Compound & Space group & Case & Functional & Remark & Result & observed \\
\hline
Ho2Mn2C3 & C2/m & - & r2SCAN & - & bulk modulus B 140 GPa & - \\
MgAg$_2$Au$_3$(131) & Cmmm & - & r2SCAN & - & γ$_{surf}$ 0.90 J m-2 & - \\
ilmenite nickel titanate & R-3 & - & r2SCAN+U & - & Λ$_{50}$ (r2SCAN+U phonon BTE, 300 K) 65.4 nm; four-phonon contribution to the total scattering rate of heat-carrying phonons at 300 K (BTE, r2SCAN+U) 4.0 % & - \\
Cd$_3$CrO$_6$ & P-1 & - & r2SCAN+rVV10 & - & magnetization M 0.00 Bohr magnetons per atom & - \\
perovskite potassium zinc fluoride & Pm-3m & temperature: 300 & HSE06 & - & largest eigenvalue of the κ$_l$ tensor at 300 K (HSE06 + BTE) 2.96 W/(m·K); directionally averaged lattice thermal conductivity κ$_L$ of the isotopically pure crystal at 300 K from the HSE06 phonon BTE 2.97 W/(m·K); fraction of the scattering of heat-carrying phonons arising from four-phonon (4ph) processes in an HSE06 Boltzmann transport calculation at 300 K 26.1 %; MFP below which phonons contribute 50% of κ$_{lat}$ at 300 K (HSE06, BTE) 2.9 nm; κ$_{lat}$ (a axis, 300 K, HSE06 BTE) 2.96 W/(m·K); κ$_{ph}$,b (300 K, HSE06 BTE) 2.96 W/(m·K) & thermal conductivity 5.5 W/(m K) (295 K) \\
Ni$_2$Se$_3$(0001) & P-31c & - & r2SCAN & - & WF 4.90 eV & - \\
Mn5Si3-type Y$_5$Si$_3$ & - & - & r2SCAN & - & ρ 4.43 g/cm3; E$_{compound}$ − E$_{competing}$ phases -56 meV/atom; cohesive energy per atom 5.12 eV atom⁻¹; electronic DOS g(E$_F$) 0.51 per eV per atom & density 4.56 g/cm³ (X-ray) \\
Sc$_4$IrTe & Pnma & - & Meep, on r2SCAN+rVV10 & - & wire-grid polarizer extinction ratio at 365 nm 28.9 dB; 365 nm transmittance as a wire-grid polarizer 65 % & - \\
AgZn$_2$BO$_4$(102) & I-42m & - & r2SCAN & - & ionization potential 5.82 eV & - \\
ternary skutterudite Rh$_2$Ge$_3$Se$_3$ & - & - & r2SCAN & - & bulk modulus B 110 GPa & - \\
Cd$_3$Br$_2$ & Fddd & - & HSE06 & - & theoretical direct gap E$_g$^dir 1.43 eV & - \\
Sc$_8$C$_2$N$_3$ & C2/m & - & r2SCAN & - & shear modulus of elasticity 89 GPa; Young modulus 216 GPa & - \\
brannerite-type zinc metavanadate & - & - & r2SCAN+U & - & bulk modulus B 62 GPa & bulk modulus 129 GPa (monoclinic ambient phase, 300 K, high-pressure synchrotron powder XRD) \\
monoclinic LiYO$_2$ & - & - & r2SCAN0 & - & enthalpy of formation -3.20 eV atom⁻¹ & - \\
InSiTe3 & P-31m & - & r2SCAN+rVV10 & - & enthalpy of formation -0.30 eV atom⁻¹ & - \\
AgAsSe$_2$ & R-3m & - & r2SCAN+rVV10 & - & magnetization M 0.00 Bohr magnetons per atom & - \\
HfTiInN & P-3m1 & - & r2SCAN & without scattering by electrons; metallic, and in good metals electrons carry most of the heat; the lattice part leaves out scattering by electrons, so may be too high & Wiedemann–Franz electronic thermal conductivity at 300 K 21.00 W/(m·K); lattice thermal conductivity along the a axis at 300 K from the Boltzmann transport equation with r2SCAN 18.81 W/(m·K); lattice thermal conductivity along the b axis at 300 K (BTE, r2SCAN) 18.81 W/(m·K); c-axis lattice thermal conductivity at 300 K from the Boltzmann transport equation with r2SCAN 4.57 W/(m·K); average LTC at 300 K excluding isotope scattering, from r2SCAN Boltzmann transport calculations 14.38 W/(m·K); lattice contribution to the thermal conductivity at 300 K, maximized over direction (Boltzmann equation, r2SCAN functional) 18.81 W/(m·K) & - \\
TaNiPt$_2$ & I4/mmm & - & r2SCAN & - & ρ 18.08 g/cm3; E$_{compound}$ − E$_{competing}$ phases 13 meV/atom; cohesive energy per atom 6.65 eV atom⁻¹; electronic DOS g(E$_F$) 0.39 per eV per atom & - \\
AlZr$_4$N$_3$ & P6$_3$/mmc & - & r2SCAN & - & electron-phonon resistivity at 300 K 63.6 uOhm cm & - \\
BeSiSb$_2$ & I-42d & - & strained cells' stresses (r2SCAN+rVV10) & - & AMSET input longitudinal modulus 124 GPa & - \\
Sr$_3$Zr$_2$O$_7$ & I4/mmm & - & a fit to the RPA's screening (on r2SCAN's bands) & - & range-separation parameter of the model dielectric function 1.39 Å⁻¹ & - \\
Zr$_4$BN & Imma & - & r2SCAN & - & 300 K resistivity of 8-nm-wide square nanowires from r2SCAN, corrected for spin-orbit interaction where applicable 56.3 uOhm cm; electron Drude lifetime τ$_D$ at T = 300 K from r2SCAN, with spin–orbit correction if any 21.9 fs; resistivity due to phonon scattering at 77 K, calculated with Ziman's formula 3.81 uOhm cm; plasma frequency (r2SCAN, with any SOC correction) 2.64 eV; temperature coefficient of the phonon-limited resistivity at 300 K (r2SCAN, with any spin-orbit correction) 0.404 % per K; ρ$_{max}$/ρ$_{min}$ over directions (r2SCAN, SOC-corrected where applicable) 1.30 & - \\
Ga$_2$SiTe & I-42d & temperature: 600, bands: hse06, doping: 19 & Boltzmann transport at a constant relaxation time (r2SCAN's bands fitted to HSE06's, with spin-orbit coupling) & - & thermopower at n = 10¹⁹ cm⁻³ and T = 600 K within the constant scattering time approximation -434 μV/K; conductivity mass of electrons (n = 10¹⁹ cm⁻³, T = 600 K) 0.30 m₀; N$_v$*K* (n-type, 10¹⁹ cm⁻³, 600 K) 10.9; maximum n-type power factor at 600 K (τ = 10 fs) 73.1 μW/(cm K²); n-type PF_max (best axis, 600 K, τ = 10 fs) 79.3 μW/(cm K²); ratio of the maximum n-type power factor along the best axis to the worst-axis power factor at the same carrier concentration and 600 K 1.3 & - \\
Ca5CuPb3 & P63/mcm & (10-11) surface & PBEsol & - & γ$_{surf}$ 0.69 J m-2 & - \\